Within PBEsol0, a neutral S antisite on the Sn site (next to 4 S and 2 Se) in S₃Se₄Sn₄Te in #6 (24-atom supercell) is found to have a calculated widest band gap in the vicinity of the Fermi level of 0.924 eV and a calculated E_gap (HOMO-LUMO) of 0.924 eV.

chalcopyrite CuGaSe2 in I-42d was studied in TM, where its mean atomic volume equals 21.5 Å^3/atom. In experiments on it, the volume is 21.76 Å³/atom (293 K, diffraction).

A neutral Sc-site vacancy (next to 12 Al and 4 Sc) in Al₈LaSc₃ in #8 (36-atom supercell) was studied in DFT-r2SCAN, where its average DOS within approximately ±0.4 eV of the Fermi level equals 0.526 states/eV per atom.

Within DFT-PBEsol, a neutral Sr vacancy (next to 2 S and 4 Se) in Sr4SSe3 in P2/c (32-atom cell) (remark: doubtful: the moment doesn't fit the electron count, so bands are partly filled on this k-mesh) is found to have a total magnetization of the cell of 1.055 μB and a maximum local spin moment of 0.157 μB.

Hf₅InRu₄ in #123 was studied in WC, where its average DOS within approximately ±0.2 eV of the Fermi level equals 0.415 states/eV per atom.

Within SevenNet-0 (machine-learned potential), a substitutional Zn impurity at the Mg site in Mg₂Pd₉Ta in #123 (1 in every 8 substituted) is found to have a ΔE_sub of 0.63 eV.

La2Y2Hf3 in Amm2 was studied in r2SCAN+SOC (remark: doubtful: it includes the strain energy of another functional's geometry), where its Y₄Hf₃–La₄Hf₃ mixing energy (I4/mmm endmembers as reference) equals 18.99 meV atom⁻¹.

The (110) surface of half-Heusler GePdZr in #216 (t_film = 4.3 Å) was studied in DFT-HSE06, where its E_vac − E_VBM equals 4.23 eV.